compound  space group  case  functional  remark  result  observed
C5H7N11O6  P-1  P = 2 GPa  HSE06+D3(BJ)  -  calculated smallest direct gap 3.062 eV  -
Ba7Y3S2  Cmmm  -  GGA-PBEsol  -  formation energy -0.41 eV per atom  -
SnPb4Se5  R-3m  +2.4% uniaxial deformation along [1-100]  GGA-PBEsol  -  energy relative to the unstrained cell 2.613 meV/atom; uniaxial stress, positive in tension 1.278 GPa  -
ordered Mg0.5Cd0.5  P4/mmm  -  r²SCAN  -  bulk modulus 49 GPa  -
PbLa2ZrO6  R32  -  SevenNet-0 (machine-learned potential)  without LO-TO splitting  highest zone-center phonon frequency 667 cm⁻¹  -
Zn2AuAl  P4/mmm  at the lattice parameters of Ag2AuAl  MACE-MPA-0 (machine-learned potential)  -  elastic constant C11 50.89 GPa; elastic constant C12 54.49 GPa; elastic constant C13 45.91 GPa; elastic constant C33 81.28 GPa; elastic constant C44 0.62 GPa  -
LaY3Hf4O14  R-3m  (0001) plane strained biaxially by -1.5%, remaining dimensions unchanged  PET-MAD-S 1.6+D3(BJ) (machine-learned potential)  -  energy relative to the unstrained cell 8.448 meV/atom; mean in-plane stress, positive in tension -7.085 GPa  -
AuScTe2  I-42d  at the lattice parameters of AgScTe2  HSEsol  -  calculated band gap 1.69 eV  -
TiPt2Al  P4/mmm  -3% biaxial strain in the (001) plane  rev-vdW-DF2  without LO-TO splitting  highest zone-center phonon frequency 353 cm⁻¹  -
CaZrP2O8  C2/m  -  GGA-PBEsol  -  calculated smallest direct gap 3.761 eV  -
Ba2MnNiAs2N  P1  parallel spins  r²SCAN  -  net magnetic moment 0.29 μB per atom  -
Mn2V2Se3S3  Pm  -  r²SCAN  -  density of states within about 0.2 eV of the Fermi level 0.408 states/eV per atom; spin polarisation near the Fermi level 100 %; largest spin moment on one atom 4.141 μB  -
NbPt4S6Se4  P3m1  +1.6% uniaxial deformation along [11-20]  rev-vdW-DF2  -  density of states within about 0.4 eV of the Fermi level 0.281 states/eV per atom; energy relative to the unstrained cell 1.985 meV/atom; uniaxial stress, positive in tension 2.026 GPa  -
bismuthinite (bismuth trisulfide)  Pnma  (100) plane strained biaxially by +3%, remaining dimensions unchanged  rev-vdW-DF2  -  mean electron effective mass 0.41 electron masses  Bi2S3 (Pnma): electron mass = 0.76 m_e (polycrystal, 3.4e+19 carriers per cm³, 295 K)
LaAlF6  Fm-3m  -1% uniaxial strain along [110]  rSCAN  doubtful  hole mass (harmonic mean over directions) 5.740 m_e  -
Ga2Al4As3Bi3  P3m1  -  GGA-PBEsol  -  volume 27.2 Å³ per atom  -
TiPt7  I4/mmm  +0.5% biaxial strain in the (001) plane  BEEF-vdW  -  volume 15.8 Å³ per atom  -
Rb2CaZn2S4  C2/m  -  GGA-PBEsol  -  lowest optical phonon at the zone centre (negative if imaginary) 57.72 cm⁻¹  -
rhombohedral KNbO3  R3m  -4.5% biaxial strain in the (11-20) plane  r2SCAN+D3(BJ)  -  calculated band gap 2.50 eV  -
YZrTaO6  P-31c  -  SevenNet-l3i5 (machine-learned potential)  -  volume 13.6 Å³ per atom  -
chalcopyrite CdSiAs2  I-42d  -2.25% biaxial strain in the (100) plane  revM06  -  calculated smallest direct gap 2.856 eV  unstrained CdSiAs2 (chalcopyrite, I-42d): band gap = 1.6 eV (298 K)
BiO2  Fm-3m  -  optB88-vdW  -  formation energy -1.07 eV per atom  -
Ga3Al3Sb2PAs3  Cm  -1.5% uniaxial deformation along [100]  HSE  -  calculated band gap 1.36 eV  -
Mg2Al2Se3Te2  P-3m1  -  PET-OMAD-S+D3(BJ) (machine-learned potential)  -  elastic constant C44 15.88 GPa; Poisson's ratio (Hill average) 0.276  -